{"formula": "Zr₅TaC₂N₄", "sg": "No. 187", "case": "neutral C vacancy (V_C), cell size N_atoms = 48", "xc": "r²SCAN+D3(BJ)", "density of states within about 0.4 eV of the Fermi level [states/eV per atom]": 0.256}
{"formula": "WMn₂", "sg": "No. 194", "xc": "HSE06 hybrid DFT", "density of states within about 0.4 eV of the Fermi level [states/eV per atom]": 0.731, "shear modulus (Hill average) [GPa]": 86.17, "Young's modulus (Hill average) [GPa]": 238.2, "elastic constant C11 [GPa]": 453.8, "elastic constant C12 [GPa]": 279.5, "elastic constant C13 [GPa]": 247.0}
{"formula": "Mo₃VTe₈", "sg": "No. 44", "xc": "r²SCAN+rVV10", "density of states within about 0.4 eV of the Fermi level [states/eV per atom]": 0.323, "spin polarisation near the Fermi level [%]": -12.60, "largest spin moment on one atom [μB]": 1.337}
{"formula": "SnGe₄", "sg": "No. 12", "case": "neutral Ge vacancy (V_Ge) (site 3 of 4), cell size N_atoms = 30", "xc": "mBEEF", "density of states within about 0.4 eV of the Fermi level [states/eV per atom]": 0.222}
{"formula": "PtCu2Al", "sg": "C2/m", "case": "neutral Cu-on-Al antisite, 36-atom cell", "xc": "DFT-LDA", "density of states within about 0.4 eV of the Fermi level [states/eV per atom]": 0.308}
{"formula": "HfZrCN", "sg": "No. 99", "case": "neutral N vacancy (V_N) (next to 2 Hf and 4 Zr), cell size N_atoms = 48", "xc": "vdW-DF3-opt1", "density of states within about 0.4 eV of the Fermi level [states/eV per atom]": 0.234}
{"formula": "D019 Fe3Ga", "sg": "P63/mmc", "case": "Ag substituting for Ga, 1 in 6", "xc": "DFT (PBEsol)", "density of states within about 0.4 eV of the Fermi level [states/eV per atom]": 0.923, "spin polarisation near the Fermi level [%]": -5.40, "net spin moment of the cell [μB]": 39.09, "largest spin moment on one atom [μB]": 2.249}
{"formula": "ScRhGe", "sg": "P-62m", "xc": "TM", "density of states within about 0.4 eV of the Fermi level [states/eV per atom]": 0.439}
{"formula": "NbSe₂", "sg": "No. 194", "case": "substitutional Y on the Nb site (Y_Nb) (site 2 of 2), site fraction 1/12", "xc": "HSE12", "density of states within about 0.4 eV of the Fermi level [states/eV per atom]": 0.458}
{"formula": "MgLaNi2Ga2", "sg": "P-3m1", "case": "neutral Mg vacancy, 24-atom cell", "xc": "optPBE-vdW", "density of states within about 0.4 eV of the Fermi level [states/eV per atom]": 0.662}
{"formula": "ZrPtSe2Te2", "sg": "P-3m1", "case": "neutral H interstitial, 24-atom cell", "xc": "r²SCAN+SOC", "density of states within about 0.4 eV of the Fermi level [states/eV per atom]": 0.165}
{"formula": "La₇Ni₁₆", "sg": "No. 42", "case": "substitutional Pd on the Ni site (Pd_Ni) (6-fold site), site fraction 1/32", "xc": "r²SCAN+rVV10", "density of states within about 0.4 eV of the Fermi level [states/eV per atom]": 0.610}
{"formula": "FeRhSe₂", "sg": "No. 115", "xc": "DFT (PBEsol)", "density of states within about 0.4 eV of the Fermi level [states/eV per atom]": 0.663}
{"formula": "LaIr₂Ga₂", "sg": "No. 139", "case": "substitutional Pb on the Ga site (Pb_Ga), site fraction 1/10", "xc": "HISS", "density of states within about 0.4 eV of the Fermi level [states/eV per atom]": 0.336}
{"formula": "Co₂FeAl", "sg": "No. 225", "xc": "r²SCAN+rVV10", "density of states within about 0.4 eV of the Fermi level [states/eV per atom]": 0.347, "spin polarisation near the Fermi level [%]": 7.62, "largest spin moment on one atom [μB]": 2.893, "experimental value": "CoFe0.5Al0.5 (Pm-3m): ordered moment 2.68 μB (film, 10 nm, for Fe, 300 K, XMCD sum rules)"}
{"formula": "2H-TaSe₂", "xc": "DFT (PBEsol)", "density of states within about 0.4 eV of the Fermi level [states/eV per atom]": 0.659}
{"formula": "Cr₃Al₄", "sg": "No. 139", "case": "neutral Al vacancy (V_Al) (next to 8 Al and 6 Cr), cell size N_atoms = 35", "xc": "rMS-RPBEl", "remark": "doubtful: the cells may be in different spin or electronic states, so their differences needn't come from the stated change", "density of states within about 0.4 eV of the Fermi level [states/eV per atom]": 0.414, "spin polarisation near the Fermi level [%]": -21.96, "net spin moment of the cell [μB]": 13.14, "largest spin moment on one atom [μB]": 2.280}
{"formula": "Ga2Al2N3P", "sg": "R3m", "case": "neutral P-on-Ga antisite (next to 1 N), 32-atom cell", "xc": "DFT (PBEsol)", "density of states within about 0.4 eV of the Fermi level [states/eV per atom]": 0.052}
{"formula": "4H-BaCrO₃", "sg": "No. 194", "case": "neutral Cr vacancy (V_Cr), cell size N_atoms = 40", "xc": "DFT (PBEsol)", "remark": "not the ground state", "density of states within about 0.4 eV of the Fermi level [states/eV per atom]": 0.424, "spin polarisation near the Fermi level [%]": 84.39, "net spin moment of the cell [μB]": 9.998, "largest spin moment on one atom [μB]": 1.599}
{"formula": "MnAu₄Al₂", "sg": "No. 139", "case": "neutral Mn vacancy (V_Mn), cell size N_atoms = 28", "xc": "HSE12s", "density of states within about 0.4 eV of the Fermi level [states/eV per atom]": 0.312, "spin polarisation near the Fermi level [%]": 0.23, "largest spin moment on one atom [μB]": 4.505}
{"formula": "Y2BiO2", "sg": "I4/mmm", "case": "W substituting for Bi, 1 in 5", "xc": "SG4", "density of states within about 0.4 eV of the Fermi level [states/eV per atom]": 0.391}
{"formula": "Ca₂AuZn₄Si₃", "sg": "No. 115", "xc": "HSE06 hybrid DFT", "density of states within about 0.4 eV of the Fermi level [states/eV per atom]": 0.208}
{"formula": "RhPd₃As₈", "sg": "No. 148", "xc": "HSE06 hybrid DFT", "density of states within about 0.4 eV of the Fermi level [states/eV per atom]": 0.249}
{"formula": "Ca₂MgZn₄Ge₃", "sg": "No. 115", "case": "neutral Mg-on-Ca antisite defect (Mg_Ca), cell size N_atoms = 30", "xc": "r2SCAN meta-GGA", "density of states within about 0.4 eV of the Fermi level [states/eV per atom]": 0.197}